{"compound": "InGa3BP5", "space_group": "R3m", "system": "-2.25% biaxial strain in the (11-20) plane", "method": "GFN1-xTB (tight binding)", "volume [Å³/atom]": 20.5}
{"compound": "trigonal GaBP2", "space_group": "P3m1", "system": "(11-20) plane strained biaxially by +1.6%", "method": "PET-MAD-S 1.6 (machine-learned potential)", "volume [Å³/atom]": 16.1}
{"compound": "tetragonal VWMoPd intermetallic", "space_group": "P4/nmm", "method": "r2SCAN+SOC", "remark": "doubtful: it includes the strain energy of another functional's geometry", "energy relative to the I4mm order [meV/atom]": 45.45}
{"compound": "orthorhombic PbCl2", "method": "HSE06", "mean electron mass [m_e]": 0.90}
{"compound": "GaAlAs2", "space_group": "Cm", "method": "LAK", "hole mass (harmonic mean over directions) [m_e]": 0.266}
{"compound": "FeS6F2", "space_group": "P-1", "system": "spins alternating (010) planes", "method": "LDA", "net moment [μB/atom]": 0.00}
{"compound": "tetragonal barium germanide Ba4Ge", "space_group": "I4/m", "method": "PET-OMAD-S (machine-learned potential)", "volume [Å³/atom]": 47.6}
{"compound": "W2Ru5Ni", "space_group": "Amm2", "system": "+2% biaxial strain in the (001) plane, other dimensions held", "method": "LDA", "remark": "doubtful: the average over energy may be far from the value at the Fermi level itself, and can even change the other way", "density of states within about 0.2 eV of the Fermi level [states/eV per atom]": 0.755}
{"compound": "rhombohedral SbAlO3", "space_group": "R3m", "method": "HSE06", "mean electron mass [m_e]": 0.40}
{"compound": "4H-Ge", "method": "PET-OMat-S (machine-learned potential)", "volume [Å³/atom]": 24.0, "measured": "Ge (Fd-3m): volume 22.63 Å³/atom (298 K, diffraction)"}
{"compound": "monoclinic CoPdNi4 intermetallic", "space_group": "C2/m", "system": "under uniaxial strain of -1.5% in the [100] direction", "method": "r²SCAN", "density of states within about 0.2 eV of the Fermi level [states/eV per atom]": 0.986, "spin polarisation near the Fermi level [%]": -71.78, "largest spin moment on one atom [μB]": 2.028, "energy relative to the unstrained cell [meV/atom]": 1.209, "uniaxial stress, positive in tension [GPa]": -2.099}
{"compound": "triclinic tantalum oxide Ta2O5", "space_group": "P-1", "system": "fixed V2O5 cell", "method": "LMBJ", "theoretical band gap [eV]": 4.92, "measured": "unstrained Ta2O5 (phase not stated): band gap 4.2 eV (300 K)"}
{"compound": "trigonal MgHg3SeTe3", "space_group": "P3m1", "method": "PET-MAD-S 1.6 (machine-learned potential)", "shear modulus (Hill average) [GPa]": 11.41, "Young's modulus (Hill average) [GPa]": 31.20, "elastic constant C11 [GPa]": 54.94, "elastic constant C12 [GPa]": 33.34, "elastic constant C13 [GPa]": 26.82, "elastic constant C33 [GPa]": 68.51}
{"compound": "monoclinic titanium tin platinum selenide TiSn2Pt2Se10", "space_group": "C2/m", "system": "P = 1.5 GPa", "method": "r2SCAN+D3(BJ)", "volume [Å³/atom]": 22.7}
{"compound": "monoclinic Mg4SSe2Te", "space_group": "C2", "method": "r²SCAN", "mean electron mass [m_e]": 0.25}
{"compound": "monoclinic CoTeCl", "space_group": "P2_1/m", "method": "r2SCAN+rVV10", "bulk modulus [GPa]": 35}
{"compound": "tetragonal beryllium cadmium selenide BeCdSe2", "space_group": "I-42d", "method": "r²SCAN", "elastic Debye temperature [K]": 281.9}
{"compound": "trigonal AsInPbCl6", "space_group": "P312", "system": "fixed ScInPbCl6 cell", "method": "HSE06", "theoretical smallest direct gap [eV]": 2.939}
{"compound": "MgHfO3", "space_group": "R-3", "method": "r2SCANh", "theoretical smallest direct gap [eV]": 6.590}
{"compound": "tetragonal LaCdGa2Al4 intermetallic", "space_group": "P4/mmm", "method": "PBEsol+D3", "volume [Å³/atom]": 19.9}
{"compound": "VRu3", "space_group": "Pm-3m", "method": "PET-OMat-S (machine-learned potential)", "shear modulus (Hill average) [GPa]": 121.4, "Young's modulus (Hill average) [GPa]": 315.0, "elastic constant C11 [GPa]": 356.6, "elastic constant C12 [GPa]": 210.6, "elastic constant C44 [GPa]": 170.6, "Poisson's ratio (Hill average)": 0.297}
{"compound": "HfCrRuAl", "space_group": "F-43m", "system": "+2.4% biaxial strain in the (111) plane, other dimensions held", "method": "r²SCAN", "largest spin moment on one atom [μB]": 3.288, "energy relative to the unstrained cell [meV/atom]": 21.82, "mean in-plane stress, positive in tension [GPa]": 8.870}
{"compound": "rhombohedral tin sulfide SnS2", "space_group": "R-3m", "system": "uniaxial ε_[1-100] = +2.4%, ε⊥ = 0", "method": "rev-vdW-DF2", "theoretical smallest direct gap [eV]": 1.000, "measured": "unstrained SnS2 (P-3m1): smallest direct gap 2.88 eV (optical measurement)"}
{"compound": "rhombohedral LaGaO3", "method": "r²SCAN", "volume [Å³/atom]": 11.8, "measured": "volume 11.91 Å³/atom (diffraction)"}